1. Ni2BH [I4/mcm]: r²SCAN energy relative to competing phases 114 meV/atom, DOS at the Fermi level 0.19 per eV per atom
2. LaNiSnH₂ [P6₃/mmc, no. 194]: r2SCAN+rVV10 volume per atom 14.6 Å³ per atom
3. wolframite-type ScTaO4 [P2/c]: r²SCAN ρ_calc 6.89 g/cm³, energy relative to competing phases -71 meV/atom, atomisation energy per atom 7.37 eV atom⁻¹
4. PtGeO₄ [I4₁md, no. 109]: r²SCAN ρ_calc 9.08 g/cm³, atomisation energy per atom 4.71 eV atom⁻¹
5. Na₂Bi₅ [P4/mbm, no. 127]: r2SCAN+rVV10 ρ_calc 8.74 g/cm³, energy relative to competing phases 33 meV/atom, atomisation energy per atom 2.33 eV atom⁻¹, DOS at the Fermi level 0.43 per eV per atom
6. Cs3Hg2Cl7 [I4/mmm]: HSE06 theoretical Eg 1.55 eV
7. AcPbBi2 [P4/mmm]: PBEsol logarithmic average phonon frequency ω_log 5.4 meV, defect-free London length λL 43 nm, intrinsic coherence length ξ0 204 nm, spread of SC gap Δ(k) over the FS 35 %, product λ⟨ω²⟩ of EPC constant and mean square phonon frequency 41 meV²
8. HgIn₂S₄ [Fd3̄m, no. 227]: evGW0 from r2SCAN minimum direct band gap (evGW0) 1.85 eV; vs observed: smallest direct gap 1.75 eV (optical reflection)
9. NaGaBrCl3 [Cm]: r2SCAN+rVV10 ΔHf -1.55 eV atom⁻¹
10. LiCuZrS₃ [Cmcm, no. 63]: r²SCAN high-frequency dielectric constant 8.77
11. MgOsB₄ [Cmmm, no. 65]: r²SCAN ΔHf -0.18 eV atom⁻¹
12. NaLi₂Sb [R3m, no. 160]: r²SCAN net magnetic moment μ 0.00 μB/atom
13. NbFeAs [F4̄3m, no. 216], temperature: 300: Boltzmann equation in r2SCAN average lattice thermal conductivity at 300 K (r2SCAN) 42.0 W m⁻¹ K⁻¹
14. Pb₂InTe₃ [P3̄m1, no. 164]: PBEsol logarithmic average phonon frequency ω_log 6.8 meV, defect-free London length λL 78 nm, intrinsic coherence length ξ0 82 nm, spread of SC gap Δ(k) over the FS 11 %, product λ⟨ω²⟩ of EPC constant and mean square phonon frequency 61 meV²
15. CsAc(CO₃)₂ [C2/c, no. 15]: r²SCAN volume per atom 15.8 Å³ per atom
16. rutile-type ZrO₂ [P4₂/mnm, no. 136]: r2SCAN+rVV10 ΔHf -3.73 eV atom⁻¹; vs observed: ZrO2 (phase not stated): formation enthalpy -1101 kJ/mol (298 K)